Computed values

When orthorhombic Co₂PtAl intermetallic (space group Pmmm) is calculated with PBEsol, the compression modulus is 212 GPa. We ran PBE on rhombohedral scandium ruthenium iron oxide (ScRuFe₂O₆) (space group R3) (remark: doubtful) and found that its maximum spin magnetic moment on a single atom is 3.401 μB. We ran PBE+D3 on a free-standing 2D crystal of rhombohedral Sb₂Te₃ (space group R-3m) (1-layer) (remark: doubtful: it includes the strain energy of another functional's geometry) and found that its formation energy is -0.06 eV/atom. When WSeTe (space group P-3m1) is calculated with rVV10, the theoretical E_gap is 0.61 eV. We ran PBEsol on In2AlGaO6 (space group Cm) and found that its Al–neighbour distance averaged over the 4 closest atoms is 1.804 Å and its Ga–neighbour distance averaged over the 4 closest atoms is 1.850 Å. When the (100) face of monoclinic tungsten molybdenum silicide (WMoSi₄) (space group C2/m) (3.9 Å slab) is calculated with optB88-vdW, the DOS near E_F (about ±0.2 eV) is 1.138 states/eV per atom. When Pb_Mo (next to 4 Mo and 4 Ta) in orthorhombic TaMo₅ intermetallic (space group Cmmm) (20% Pb-doped) is calculated with r2SCAN+SOC, the DOS near E_F (about ±0.4 eV) is 0.780 states/eV per atom. We ran HSE06+D3(BJ) on trigonal Ga₂SiTe (11-20) (space group P3m1) (6.2 Å slab) and found that its theoretical E_gap is 1.08 eV. When a neutral Se vacancy (site 4 of 6) in HfSnPtSe6 (space group P3m1) (36-atom cell) is calculated with PBE (remark: doubtful: the moment doesn't fit the electron count, so bands are partly filled on this k-mesh), the M_tot per cell is 1.333 μB and the maximum spin magnetic moment on a single atom is 0.443 μB. When a sheet of 3R-NbS2 (space group R3m) (4 layers) is calculated with LDA, the DOS near E_F (about ±0.2 eV) is 0.923 states/eV per atom. We ran PET-MAD-S 1.6 (machine-learned potential) on trigonal In₃NPAs (space group P3m1) and found that its frequency of the lowest Γ-point optical mode (negative values denote imaginary frequencies) is 40.28 1/cm. When rhombohedral SnSi₃Ge₄ (space group R3m) is calculated with optB88-vdW, the DOS near E_F (about ±0.4 eV) is 0.076 states/eV per atom. We ran PET-MAD-S 1.6 (machine-learned potential) on orthorhombic Pd₂GeSi (space group Pmc2₁) and found that its V/N is 15.5 Å³ per atom. When the (11-20) surface of GaAlAsSb (space group R3m) (12.6 Å film) is calculated with PBEsol, the ionization potential is 4.82 eV. When the (001) face of orthorhombic MgAg₂ intermetallic (space group Immm) (13.3 Å slab) is calculated with LDA, the γ_surf is 1.42 J/m². When neutral Cd_Te in wurtzite CdTe (supercell size: 36 atoms) is calculated with HSE06 (remark: doubtful), the theoretical widest gap in the density of states around E_F is 0.977 eV, the M_tot per cell is 2 μB and the maximum spin magnetic moment on a single atom is 0.172 μB. Experiment gives CdTe (P63mc) a band gap of 1.47 eV (film, UV-Vis absorption). We ran SevenNet-l3i5 (machine-learned potential) on the (100) face of tetragonal nickel silicide (NiSi₂) (space group I4/mcm) (5.5 Å slab) and found that its γ_surf is 1.19 J/m². We ran LDA on tetragonal Pd₂Ga₉Pb intermetallic (space group P4/m) (long dopant–dopant distance) and found that its DOS near E_F (about ±0.4 eV) is 0.300 states/eV per atom. We ran PBE on rock-salt ZrN (space group Fm-3m) and found that its formation energy is -1.76 eV/atom. As measured, it has a formation enthalpy of -368.4 kJ/mol (298 K). We ran PBEsol on Fe_Ge in trigonal ZnGeN₂ (space group P3m1) (substitution level 1/9) (remark: doubtful: it includes the strain energy of another functional's geometry) and found that its energy of substitution is 0.97 eV. We ran rVV10 on a free-standing 2D crystal of orthorhombic tungsten molybdenum oxide (WMoO₆) (space group Pmc2₁) (number of layers: 3) (remark: doubtful) and found that its ionization potential is 8.86 eV. When Pd (110) (6.8 Å slab) is calculated with LDA (remark: doubtful: it includes the strain energy of another functional's geometry), the γ_surf is 2.18 J/m². When Pd (fcc, Fm-3m) is measured, the mean surface energy is 2.1 J/m². When a neutral Cs-on-Rb antisite in Cs3RbCl4 (space group Cmmm) (32-atom cell) is calculated with LDA, the theoretical widest gap in the density of states around E_F is 4.559 eV and the theoretical E_gap (HOMO-LUMO) is 4.559 eV. When the (11-20) face of trigonal calcium gallium aluminum arsenide (CaGaAl₂As) (space group P3m1) (8.5 Å slab) is calculated with PET-OMat-S (machine-learned potential), the γ_surf is 0.65 J/m².